Calculated properties

- RhIrO4 (Cmm2): r2SCAN (remark: the magnetic order is undecided) maximum local magnetic moment 0.21 Bohr magnetons, magnetisation μ0M 0.06 T, magnitude of the spin polarization at the Fermi level 25 %, FM stabilisation energy against the most favourable competing order -2 meV per magnetic atom
- TcOCl2F (Immm): vdW-DF3-opt2 calculated density 3.33 g/cm^3, decomposition energy ΔEd (compound minus competing phases) 54 meV per atom, electronic DOS g(EF) 0.37 per eV per atom
- CaSiN2 (I-42d): HSE06 calculated direct band gap 5.56 eV, calculated density 3.33 g/cm^3 [observed: CaSiN2 (orthorhombic, Pbca): optical gap 4.16 eV (approximate value, diffuse reflection spectrum)]
- Cs2RbYI6 (Fm-3m): HSE06 calculated direct band gap 4.39 eV
- MnVF5 (C2/m): r2SCAN+U formation energy from the elements -3.1 eV atom⁻¹
- YNiGa (Pnma): r2SCAN G-modulus 30 GPa, modulus of elasticity 83 GPa
- Cd2P2Se6 (R-3): HSE06 calculated direct band gap 2.42 eV
- Li3BN2 (C2/m): r2SCAN, of the electrons alone index of refraction (n) 1.906, optical anisotropy Δn 0.304
- Ba2Bi2Te2S3 (P-4m2): r2SCAN+rVV10 volume 33 Å³/atom
- Cs2LiYF6 (Fm-3m): DD-r2SCANH with spin-orbit coupling calculated band-gap energy 12.6 eV
- Na2PtS3 (C2/m): HSEsol calculated direct band gap 2.33 eV, calculated density 4.99 g/cm^3, decomposition energy ΔEd (compound minus competing phases) 12 meV per atom
- Cr3WO6 (R3): HSE06 calculated direct band gap 2.16 eV, calculated density 7.18 g/cm^3
- Ra2HfWO6 (I4/mmm): HSE06 calculated direct band gap 0.62 eV, calculated density 10.49 g/cm^3
- Ba3SiO4Te (P3m1): PBE volume 24 Å³/atom
- WSeBr3 (C2/m): r2SCAN+rVV10 calculated density 6.22 g/cm^3, decomposition energy ΔEd (compound minus competing phases) -11 meV per atom, cohesion energy 3.68 eV atom⁻¹
- LiGaSi2O6 clinopyroxene (C2/c): PBE volume 11 Å³/atom [observed: volume 10.13 Å³/atom (343 K, diffraction)]